First-principles data

HfZrCO (R3m, No. 160), neutral Zr on the Hf site, 28 atoms/cell
functional: LDA
DOS within ~0.4 eV of EF: 0.291 states/eV per atom

1T-SnSSe, nanosheet, 1-layer-thick film
functional: HSE06@PBE
remark: doubtful
E_vac − E_VBM: 6.8 eV

In6Se5S (Cm, No. 8), nanosheet, 2L
functional: PBE+D3(BJ)
average electron effective mass: 0.16 m₀

AgTaO3 (R-3c)
functional: PBE
E_form: -2.0 eV per atom

wurtzite GaP(11-20) surface, 3.9 Å thick film
functional: PBEsol+D3(BJ)
E_vac − E_VBM: 5.9 eV
expt.: GaP (F-43m): ionisation energy 6.01 eV

AgInAsI(11-20) surface (R3m, No. 160), 8.6 Å thick film
functional: HSE06
electron affinity χ: 3.7 eV

CsCl-type IrAl, neutral Al on the Ir site, 32 atoms/cell
functional: PBEsol
remark: doubtful
DOS within ~0.4 eV of EF: 0.253 states/eV per atom

ordered GaTe0.5Se0.5 (P3m1, No. 156)
functional: HSEsol
calculated band gap Eg: 0.9 eV
expt.: GaTe0.5Se0.5 (alloy, monoclinic, C2/m): band gap 1.8 eV (nanostructure, photoluminescence)

TaNiB2, (001)-oriented slab, ca. 8 Å thick, outermost nickel exchanged for palladium
functional: PBEsol
mean distance to the closest neighbouring atom: 1.978 Å
distance between the outermost atomic planes: 6.887 Å
distance from a substituted site to the nearest host atom in the film: 2.169 Å

Na4ZrCO6(100) surface (C2, No. 5), 4.7 Å thick film
functional: LDA
E_vac − E_VBM: 4.5 eV

orthorhombic GeS (Pnma, No. 62)
functional: rVV10
E_form: -0.4 eV per atom
expt.: formation enthalpy -69 kJ/mol (orthorhombic)

YSb, (001) film, about 9 Å thick
functional: r2SCAN
work function φ: 3.8 eV